Task: estimate the PBEsol result for HfVO4 [C2/m].
Answer: K0 152 GPa

Task: estimate the PBEsol result for Ti4Nb4Zn [I4/mmm, #139].
Answer: K0 145 GPa

Q: What does MACE-MPA-0+D3(BJ) (machine-learned potential) give for BiSb3Ge2O10 [P1, #1]?
A: The K0 is 52 GPa.

Q: What does HSE12 give for ScZr2Al [P4/mmm, #123]?
A: The K0 is 89 GPa.

Task: estimate the PBEsol result for Ti3MnO8 [Cm, #8].
Answer: K0 195 GPa

Q: What does EAM (force field) give for Ni2CuAl2 [P3m1, #156]?
A: The K0 is 100 GPa.

Q: What does SevenNet-0 (machine-learned potential) give for Ca2MgRh2 [P4/mbm, #127]?
A: The K0 is 63 GPa.

Q: What does HSE06 give for Mg3V2O8 [R-3m, #166]?
A: The K0 is 124 GPa.

Q: What does PET-OMat-S (machine-learned potential) give for HfZrTi6Mn4 [I4/mmm, #139]?
A: The K0 is 124 GPa.

Task: estimate the MACE-MPA-0 (machine-learned potential) result for Ti4CoAg [P4/mmm, #123].
Answer: K0 142 GPa

Q: What does PBEsol give for BeZn2TeSe2 [Cm, #8]?
A: The K0 is 63 GPa.

Q: What does MACE-MPA-0 (machine-learned potential) give for MnCoPd2Ni8 [I4mm, #107]?
A: The K0 is 190 GPa.

Task: estimate the MACE-MPA-0 (machine-learned potential) result for HfNb3CN2 [Imm2, #44].
Answer: K0 257 GPa

Task: estimate the PET-MAD-S 1.6 (machine-learned potential) result for CuAg3In4Te8 [R3m, #160].
Answer: K0 38 GPa

Task: estimate the rev-vdW-DF2 result for ordered SiTe1.5S0.5 [P1, #1].
Answer: K0 13 GPa

Task: estimate the r2SCAN result for Ta4Ru3RhGa2Al2 [Imm2].
Answer: K0 217 GPa

Task: estimate the PET-OMat-S (machine-learned potential) result for CoVO4 [C2/m].
Answer: K0 158 GPa

Task: estimate the PBEsol result for CaBiSbO4 [Cm].
Answer: K0 48 GPa

Q: What does PBEsol give for Zr2Al [Cmcm, #63]?
A: The K0 is 110 GPa.

Task: estimate the vdW-DF3-opt2 result for PbGeO3 [Pm-3m].
Answer: K0 169 GPa
When PbGeO3 (Pm-3m) is measured, the bulk modulus is 196 GPa (powder, Birch-Murnaghan fit to diamond-anvil-cell P-V data).

Q: What does PBEsol give for Th2PAsO [P2/m, #10]?
A: The K0 is 94 GPa.

Task: estimate the PBEsol result for Sr2CaPbS4 [P2/m, #10].
Answer: K0 57 GPa

Task: estimate the PBEsol result for Hf2CuZn6 [P-3m1, #164].
Answer: K0 119 GPa

Q: What does MEAM (force field) give for Mn4FeNi5 [C2/m, #12]?
A: The K0 is 152 GPa.

Task: estimate the PET-OMat-S (machine-learned potential) result for ZrTi2N4 [Cmcm, #63].
Answer: K0 244 GPa

Q: What does PBEsol give for Cs2AuCuSeS [P1, #1] (remark: doubtful: it relaxed to a cell whose proportions differ from the given one's by over 8%)?
A: The K0 is 16 GPa.

Task: estimate the r2SCAN result for Sc2SiO5 [I41/amd, #141].
Answer: K0 177 GPa

Task: estimate the PBEsol result for BaSrSi [Pnma, #62].
Answer: K0 30 GPa

Q: What does PET-OMat-S (machine-learned potential) give for NbIr4Al5 [P4/mmm, #123]?
A: The K0 is 202 GPa.

Q: What does MACE-MPA-0+D3(BJ) (machine-learned potential) give for cubic perovskite SrSnO3?
A: The K0 is 148 GPa.

Q: What does r2SCAN give for γ′-Ni3Al?
A: The K0 is 203 GPa.
Experiment gives Ni3Al (Pm-3m) a bulk modulus of 173.9 GPa (L1_2).

Q: What does r2SCAN give for Ag3Al2GaS6 [P31m, #157]?
A: The K0 is 80 GPa.